DFT results

rhombohedral SrAl2Sb2O7 (space group R32, rhombohedral) / DFT-r2SCAN / formation energy: -2.5 eV/atom
cubic Ba6ZrO8 (space group Fm-3m, cubic) / derived from DFT (r2SCAN) / band gap of the r2SCAN run from which G0W0 starts: 3.02 eV
monoclinic BiInS3 (space group P2_1/m, monoclinic) / DD-r2SCANH with spin-orbit coupling / computed band gap: 1.6 eV; vs observed: BiInS3 (Pnma): band gap = 1.3 eV (film, 500 nm, optical absorption)
Co5Pt7 (space group Cm) / DFT-r2SCAN / computed band gap: 0.0 eV
sinoite (Si2ON2) / r2SCAN+rVV10 / volume: 12 Å³/atom; vs observed: volume = 11.70 Å³/atom (diffraction)
tetragonal CaMn4Al8 (space group I4/mmm, tetragonal) / DFT-PBEsol / shear modulus: 84 GPa / Young's modulus: 198 GPa
monoclinic Mn5O8 (space group C2/m, monoclinic) / r2SCAN+U+rVV10 / formation energy: -2.0 eV/atom
hexagonal YZrCo6B4 (space group P6/mmm, hexagonal) / DFT-r2SCAN / density: 7.61 g/cm³ / energy above competing phases: 57 meV/atom / cohesive energy: 5.67 eV/atom / states at Fermi level: 0.24 per eV per atom